Compound	Space group	Method	Electronic dielectric permittivity ε$_{el}$ (r2SCAN meta-GGA)	lab value
YBi$_{3}$(AsO$_{4}$)$_{4}$	#1	r2SCAN meta-GGA	4.29	-
B$_{4}$O$_{5}$S	#11	r2SCAN meta-GGA	2.74	-
Ba(OH)Br·2H2O	P4/nmm	r2SCAN meta-GGA	2.82	-
K3VO4	P213	r2SCAN meta-GGA	2.68	-
NaLiWO$_{4}$	#91	r2SCAN meta-GGA	2.93	-
ZrCl2	R-3m	r2SCAN meta-GGA	8.97	-
CuGa$_{5}$Se$_{8}$	#111	r2SCAN meta-GGA	7.82	electronic permittivity = 7 (polycrystal, 295 K, Sellmeier fit to ellipsometric refractive index)
YOBr	#166	r2SCAN meta-GGA	3.59	-